wurtzite zinc selenide (101̄0) (P6₃mc, No. 186), 6.9 Å film; DFT (PBEsol); IP: 5.68 eV [observed: ZnSe (F-43m): ionisation energy = 6.76 eV]
rhombohedral ZnSiPAs (112̄0) (R3m, No. 160), 5.8 Å film; DFT (PBE); IP: 4.97 eV
hexagonal WS₂ (tungsten disulfide) (P6₃/mmc, No. 194), freestanding sheet, 2 layers; DFT-LDA; IP: 5.51 eV [observed: WS2 (R3m): ionisation energy = 5.74 eV (film, 1 layer)]
tetragonal HfO₂ (hafnium oxide) (P4₂/nmc, No. 137), (100)-oriented surface, 8.9 Å film; revPBE; IP: 4.90 eV
monoclinic PdPtCl₄ (Pc, No. 7), freestanding sheet, 1 layer; HSE06@PBE (remark: doubtful); IP: 7.40 eV
SnSiO4 (Pmn21), (100) surface, 5.9 Å film; HSE06@PBE; IP: 8.90 eV
ferruccite (sodium tetrafluoroborate), (001)-oriented surface, 6.9 Å film; r2SCAN meta-GGA; IP: 9.77 eV
rhombohedral CuGaSTe (112̄0) (R3m, No. 160), 6.0 Å film; AM05; IP: 4.80 eV
α-germanium telluride (112̄0), 8.5 Å film; DFT (PBE); IP: 4.77 eV
CaCl₂ (calcium chloride), (111)-oriented slab, about 8 Å thick, with Br for the outermost Cl; DFT (PBEsol); IP: 7.40 eV
PbSnSe2 (R-3m), (11-20) surface, 4.3 Å film; DFT (PBE); IP: 4.47 eV
monoclinic MgTiO₃ (magnesium titanate) (C2/m, No. 12), (001)-oriented surface, 19.1 Å film; r2SCAN meta-GGA; IP: 6.76 eV
rhombohedral Sb₂STe₂ (R3m, No. 160), freestanding sheet, 3 layers; r2SCAN+D3(BJ) (remark: doubtful); IP: 3.87 eV
Zn3SSe2 (Cmc21), (100) surface, 5.9 Å film; DFT (PBEsol); IP: 6.09 eV
β-GaAlO₃ (100) (C2/m, No. 12), 11.9 Å film; HSE06@PBE; IP: 8.51 eV
zinc-blende aluminum antimonide (110), 10.9 Å film; HSEsol; IP: 5.33 eV [observed: ionisation energy = 5.22 eV (single crystal, (110) face, 2e+17 carriers per cm³, 300 K, p-type, photoemission threshold)]